Simulation summary

Within DFT-PBEsol, a thin film exposing the (010) face of FeNiB₂ (~7 Å thick, indexed on the ordered crystal's axes) is found to have a unit-cell parameter a of 2.990 Å, a lattice constant b of 7.264 Å, an avg. NN distance r_NN of 1.925 Å and a geometric thickness (center to center of the outermost atoms) of 5.720 Å.

Measurements on undoped MgF2 (P42/mnm) find an optical gap of 11.8 eV (single crystal). Within DFT-PBE, a bismuth atom occupying a magnesium lattice site (Bi_Mg) in MgF₂ (Imma) (1 in every 8 substituted) is found to have a calculated maximum gap around the Fermi energy of 3.915 eV and a calculated HOMO-LUMO gap of 0.939 eV.

The (100) face of KNi₂Se₂ (I4/mmm) (7.7 Å thin film) was studied in DFT-PBEsol, where its specific surface energy equals 0.42 J/m².

A thin film exposing the (110) face of LiI (around 11 angstroms thick, outermost iodine swapped out for hydrogen) was studied in HSE06@PBE, where its calculated E_g equals 3.49 eV.

Within PW91, the (110) face of chalcopyrite AgGaS₂ (I4̄2d) (4.1 Å thin film) is found to have an electron affinity χ of 3.93 eV.

Within PBE+D3(BJ), a sheet of PbHgSeTe (P63mc) (1 layer) is found to have a calculated E_g of 0.36 eV.

Ge substituting for As in In3AsSb2 (P-3m1) (1 in 4) was studied in DFT-PBEsol, where its unit-cell parameter a equals 4.163 Å, its lattice parameter c equals 10.31 Å, its mean distance between the dopant and its 6 nearest neighbours equals 2.854 Å and its change in cell volume per atom equals -0.136 %.

A tin atom occupying a bismuth lattice site (Sn_Bi) in half-Heusler MgCuBi (F4̄3m) (1 in every 8 substituted) was studied in DFT-PBEsol, where its unit-cell parameter a equals 6.310 Å, its mean distance between the dopant and its 4 nearest neighbours equals 2.668 Å and its change in cell volume per atom equals -1.190 %.

In the lab, CrCl3 (R-3) shows an ordered moment of 2.86 μB (for Cr, at 5.5 K, by neutron diffraction, on a single crystal). rhombohedral CrCl₃ (R3̄) was studied in r2SCAN+rVV10, where its directional harmonic mean hole mass ⟨1/m_h*⟩⁻¹ equals 2.768 m_0 and its largest local spin magnetic moment μ_spin equals 2.955 μB.

Within DFT-PBE, Ru₅Pt₃ (Pmm2) is found to have a density of states N(E) averaged over approximately E_F ± 0.4 eV of 1.195 states/eV per atom.

The (11-20) surface of InBi (P63/mmc) (6.5 Å film) was studied in DFT-PBE, where its calculated E_g equals 0.00 eV.

Within revPBE+D3, neutral antisite zinc on the silicon sublattice (Zn_Si) in ZnSiN₂ (P3m1) (36-atom supercell, elemental reference states) (remark: doubtful: it includes the strain energy of another functional's geometry) is found to have a ΔE_f of 1.43 eV.

The (112̄0) face of Si₂CGe (P3m1) (6.9 Å thin film) was studied in DFT (LDA), where its electron affinity χ equals 4.54 eV.

Within SevenNet-l3i5 (machine-learned potential), C substituting for N (next to 1 Hf, 1 Nb and 4 Zr) in Hf2Zr3NbN6 (P2/m) (1 in 12) is found to have a ΔE_sub of 1.22 eV.

Within DFT-PBE, a carbon atom occupying a nitrogen lattice site (C_N) in a sheet of BN (with 11.1% carbon) is found to have a M_tot per cell of 1 μB and a largest local spin magnetic moment μ_spin of 0.287 μB.

Within MACE-MPA-0 (machine-learned potential), ZrHfTi₂O₈ (P1̄) is found to have a formation energy per atom of -3.36 eV atom⁻¹.